Calculated properties

| crystal | space group | case | functional | remark | result | lab value |
|---|---|---|---|---|---|---|
| Ba4SO3 | Pm-3m | - | LDA | - | volume 23.5 Å³ per atom | - |
| NaInO2 | R-3m | - | PBEsol on HSE06 bands+SOC | - | electron mobility at 300 K (mean over directions) 186.3 cm²/(V s); electron mobility at 300 K (in the basal plane) 205.5 cm²/(V s); electron mobility at 300 K (along c) 147.9 cm²/(V s); electron mobility at 300 K (in the strained plane, on average) 205.5 cm²/(V s); electron mobility at 300 K (normal to the strained plane) 147.9 cm²/(V s) | - |
| maldonite (BiAu2) | - | - | GGA-PBEsol | - | bulk modulus 123 GPa | - |
| lutetium orthoniobate | I4_1/amd | - | GGA-PBEsol | - | elastic constant C13 90.44 GPa; elastic constant C33 268.8 GPa; elastic constant C44 20.22 GPa; Poisson's ratio (Hill average) 0.377; longitudinal speed of sound in a polycrystal 5.426 km/s; transverse speed of sound in a polycrystal 2.408 km/s | - |
| zinc-blende gallium(III) arsenide | F-43m | uniaxial [001] strain of +3%, laterally clamped | GGA-PBEsol | - | energy relative to the unstrained cell 6.839 meV/atom; uniaxial stress, positive in tension 3.180 GPa | - |
| half-Heusler SnPtTi | F-43m | - | PET-OMAD-S (machine-learned potential) | - | bulk modulus 143 GPa | - |
| zinc-blende boron monophosphide | F-43m | - | GGA-PBE | - | mean electron effective mass 0.31 electron masses | electron mass 0.67 m_e (zincblende, 300 K) |
| zinc-blende gallium(III) phosphide | - | ε_biax = +2.4% in the (001) plane | GFN1-xTB (tight binding) | - | volume 23.1 Å³ per atom | unstrained GaP (F-43m): volume 20.24 Å³/atom (diffraction) |
| L12 Pt3Sc | Pm-3m | - | GGA-PBEsol | - | electron-phonon coupling constant λ 0.291; electrons' mean free path at 300 K 9.223 nm | - |
| ScYAlN3 | P3m1 | - | GGA-PBEsol | without LO-TO splitting | highest zone-center phonon frequency 659 cm⁻¹ | - |
| rock-salt RbH | Fm-3m | - | GGA-PBE | - | calculated smallest direct gap 2.917 eV | band gap 4.91 eV (powder, optical transmission) |
| CdMgTe2 | R3m | - | PBE+D3 | - | hole mass (harmonic mean over directions) 0.261 m_e | - |
| beta-cristobalite silicon dioxide | I-42d | pressurized to 8 GPa | mBJ | - | hole mass (harmonic mean over directions) 6.830 m_e | - |
| LaCsS2 | R-3m | - | GGA-PBEsol | doubtful | hole mass (harmonic mean over directions) 0.763 m_e | - |
| copper aluminium diselenide | R-3m | - | SevenNet-l3i5 (machine-learned potential) | - | shear modulus (Hill average) 17.90 GPa; Young's modulus (Hill average) 48.97 GPa; elastic constant C11 81.08 GPa; elastic constant C12 32.09 GPa; elastic constant C13 41.67 GPa; elastic constant C33 218.1 GPa | - |
| rock-salt titanium mononitride | - | ε_biax = +1% in the (110) plane | GGA-PBE | - | density of states within about 0.2 eV of the Fermi level 0.440 states/eV per atom; mean Fermi velocity 6.765 10⁵ m/s; Drude plasma energy (mean over directions) 7.512 eV; resistivity times mean free path, ρλ (mean over directions) 6.160 10⁻¹⁶ Ω m²; energy relative to the unstrained cell 3.117 meV/atom; mean in-plane stress, positive in tension 5.574 GPa | unstrained TiN (Fm-3m): plasma energy 7 eV |